r2SCAN meta-GGA gives LaTeSe2O in P4/nmm a formation enthalpy of -1.76 eV per atom. DFT (PBEsol) predicts that ScZrSe in P4/nmm has a mean density of states in a window of roughly ±0.2 eV centred on EF of 0.850 states/eV per atom, a G_VRH of 45.16 GPa, an isotropic Young's modulus in the Voigt–Reuss–Hill (VRH) scheme of 115.8 GPa, an elastic modulus C11 of 131.7 GPa, an elastic modulus C12 of 80.94 GPa and an elastic modulus C13 of 50.03 GPa. r2SCAN meta-GGA predicts that V_Sn⁰ (site 2 of 3) in La2Pd3InSn4 in P-4m2 (supercell size: 30 atoms) has a mean density of states in a window of roughly ±0.4 eV centred on EF of 0.429 states/eV per atom. N12 predicts that a film, in (10-10) orientation, of CaPtAl (thickness ≈ 12 Å, indices referred to the ordered cell, Zr substituted for the outermost Ca) has a mean density of states in a window of roughly ±0.2 eV centred on EF of 0.602 states/eV per atom. PET-MAD-S 1.6 (machine-learned potential) gives Bi_Sn in Y3RhPd2Sn3 in P31m (1 of 9 replaced) a substitution energy E_sub of 0.35 eV. r2SCAN meta-GGA gives Al2BAs3 in Imm2 a volume of 19.6 Å³ per atom. HSE06 hybrid DFT predicts that a (010)-oriented surface of InGaNAs in Cm (5.5 Å thick layer) (remark: doubtful: it includes the strain energy of another functional's geometry) has a surface energy of 0.41 J/m2. r2SCAN meta-GGA gives Cd substituting for Ru in RuSn2 in I4/mcm (1 in 8) a mean density of states in a window of roughly ±0.4 eV centred on EF of 0.468 states/eV per atom. HSE12s predicts that a film, in (001) orientation, of CaTiF6 (thickness of about 8 Å, with substitution of the outermost F by Br) has a calculated energy gap of 4.16 eV. r2SCAN+D3(BJ) predicts that the (11-20) surface of Pt2Pd7 in P-31m (9.5 Å film) has a work function of 5.07 eV. r2SCAN meta-GGA predicts that V_Bi⁰ (4-fold site) in SrMg5Bi4 in P-3m1 (supercell size: 40 atoms) has a calculated largest energy gap near the Fermi level of 0.621 eV and a calculated E_gap (HOMO-LUMO) of 0.000 eV. HISS+SOC gives the (001) surface of LuNbO4 in C2/m (20.2 Å film) an ionisation energy of 9.05 eV. HSEsol predicts that the (11-20) surface of CdS in R3m (4.1 Å film) has a calculated minimum direct band gap of 3.152 eV. As measured, bulk CdS (P63mc) has a band gap of 2.42 eV (bulk). r2SCAN meta-GGA gives ScNi5 in P6/mmm a length of lattice vector a of 4.704 Å, a unit cell dimension c of 3.917 Å, a calculated density of 7.488 g/cm³, an avg. NN distance rNN of 2.423 Å and a mean Ni–neighbor distance (6 nearest neighbors) of 2.371 Å. Measurements on it find a = 4.69, c = 3.887 Å (diffraction). DFT (PBEsol) gives Ga substituting for Zn (12-fold site) in Hf3Zn3N in Fd-3m (1 in 12) a substitution energy E_sub of -0.37 eV. r2SCAN+D3(BJ) gives a neutral Pt vacancy (site 3 of 3) in Pt5S4Se6 in P-3m1 (60-atom cell) a mean radial displacement of the defect's first coordination shell (positive outward) of 0.144 Å and a maximum host-atom displacement of 0.448 Å. r2SCAN meta-GGA predicts that Ba3Au4Al4 in I-42m has a mean density of states in a window of roughly ±0.4 eV centred on EF of 0.623 states/eV per atom. r2SCAN+D3(BJ) gives V_Cd⁰ (next to 4 Se) in Cd2HgSeTe2 in P3m1 (36-atom cell, μi = μi(pure element)) (remark: doubtful: it includes the strain energy of another functional's geometry) an energy of formation of 3.45 eV. PBEsol+DMFT predicts that a neutral Pt vacancy (site 3 of 5) in MoCrPt14 in P4/mmm (32-atom cell) (remark: doubtful: differences from other cells or methods may come from unequal k-meshes, smearings or other settings) has a maximum long-time d-shell magnetic moment in the paramagnetic phase of 3.484 μB and a largest instantaneous d-shell magnetic moment of 3.733 μB. r2SCAN meta-GGA predicts that a (10-10)-oriented surface of Au3Cu in R-3m (8.2 Å thick layer) has a surface energy of 1.08 J/m2. EAM (force field) gives CoAl5 in P-3m1 an elastic modulus C44 of 30.53 GPa, a Hill-averaged Poisson ratio of 0.310, a longitudinal wave speed cL in a polycrystal of 5.920 km/s, a transverse elastic wave velocity in the polycrystal of 3.104 km/s and a Debye temperature derived from elastic moduli of 413.1 K. r2SCAN meta-GGA predicts that Ga_Pt in Sc4PtAu2Zn in R-3m (1 of 4 replaced) has a mean density of states in a window of roughly ±0.4 eV centred on EF of 0.661 states/eV per atom. MACE-MPA-0 (machine-learned potential) gives TlGaO2 in Ima2 a formation enthalpy of -1.54 eV per atom. HSE03 gives a (101)-oriented surface of Hf5AlPb2 in I4/mcm (4.9 Å thick layer) a mean density of states in a window of roughly ±0.2 eV centred on EF of 0.827 states/eV per atom.